First-principles data

* Fe5Co2Pt [R3m], +1.5% isotropic strain within the (0001) plane: PBEsol magnetic moment 2.16 μB per atom
* NiSeO3 [Pnma], -4.5% biaxial strain in the (001) plane: PBEsol+U (remark: not the ground state) magnetic moment 0.40 μB per atom
* Na2PdNiO4 [P2/m], spins parallel: r²SCAN magnetic moment 0.25 μB per atom
* Sr2MnReO6 [Fm-3m]: r²SCAN (remark: doubtful) magnetic moment 0.27 μB per atom; vs lab value: Sr2MnReO6 (double perovskite, P21/c): saturation moment per atom = 0.28 μB (4.2 K, at 5 T)
* RhCo2Ir2Al5 [P4/mmm], at the lattice parameters of RhCo2Ni2Al5: optB88-vdW magnetic moment 0.04 μB per atom
* HfMn2Al5 [I4/mmm]: r²SCAN magnetic moment 0.00 μB per atom
* Cr4C3O [Cmmm]: PBEsol magnetic moment 0.60 μB per atom
* Fe2Ga2O5 [P-3m1], ferromagnetic order: rVV10 magnetic moment 0.91 μB per atom
* MnTeS2 [R-3m]: LDA magnetic moment 0.48 μB per atom
* CrIr5 [Cmmm], spins parallel: r²SCAN magnetic moment 0.13 μB per atom
* HoCo3B2 [P6/mmm]: MGGAC magnetic moment 0.84 μB per atom; vs lab value: saturation moment per atom = 1.627 μB (magnetization at 4.2 K up to 7 T)
* Mn5MoSi2 [P-4m2]: PBEsol magnetic moment 0.00 μB per atom
* FeCo7 [Fm-3m]: WC magnetic moment 1.72 μB per atom
* plutonium monoantimonide [P4/mmm]: WC magnetic moment 2.90 μB per atom; vs lab value: PuSb (Fm-3m): saturation moment per atom = 0.34 μB (single crystal, 5 K, SQUID magnetization)
* VRuCoGa [F-43m]: LDA magnetic moment 0.17 μB per atom; vs lab value: VRuCoGa (alloy, Pm-3m): saturation moment per atom = 0.21 μB (5 K, VSM magnetisation isotherm up to 40 kOe)
* V2GaS4 [I4_1/amd], [110] axis strained uniaxially by -2%: HSE06 magnetic moment 0.00 μB per atom
* Mo2Ir3Co3 [Pm], +1.5% uniaxial strain along [100]: mTASK (remark: doubtful) magnetic moment 0.46 μB per atom
* Ba2MnP2O8 [C2/m]: PBEsol+SOC magnetic moment 0.38 μB per atom
* Fe7Rh3PdNi3 [P4mm]: r²SCAN (remark: doubtful: it relaxed to a cell whose proportions differ from the given one's by over 8%) magnetic moment 1.97 μB per atom
* Pd2Pt3Ni2 [I4mm]: PBEsol magnetic moment 0.28 μB per atom
* FeCoAl [P3m1]: TASK magnetic moment 1.16 μB per atom
* Ni3Ag5 [Cmmm], ferromagnetic order: WC (remark: doubtful) magnetic moment 0.08 μB per atom
* MoMn3Pd12 [P4/mmm]: v2-sregTM magnetic moment 0.88 μB per atom
* CrGa3 [I4/mmm]: PBEsol (remark: not the ground state) magnetic moment 0.53 μB per atom
* MnPt2Al [Cmmm], +3% isotropic strain within the (010) plane: HSE06 (remark: not the ground state) magnetic moment 1.19 μB per atom
* NaCrSe2 [P-3m1], at p = 1.5 GPa: HSE06 magnetic moment 0.75 μB per atom; vs lab value: NaCrSe2 (R-3m) at ambient pressure: saturation moment per atom = 0.75 μB (single crystal, in a saturating field, 2 K, SQUID magnetometry)
* BiNi2GaO6 [R3], (11-20)-plane biaxial strain: -3.6%, cell clamped out of plane: r²SCAN magnetic moment 0.20 μB per atom
* Fe7Pt2Co5 [P4/mmm], at p = 6 GPa: r²SCAN magnetic moment 2.14 μB per atom
* Sc3Cu4 [I4/mmm]: PBEsol magnetic moment 0.09 μB per atom
* Ba2SrRuSe6 [I4/m]: mBEEF magnetic moment 0.00 μB per atom
* Co5Cu [P2/m]: PBEsol magnetic moment 1.33 μB per atom
* HoSCl [Pmmn]: SOGGA magnetic moment 1.33 μB per atom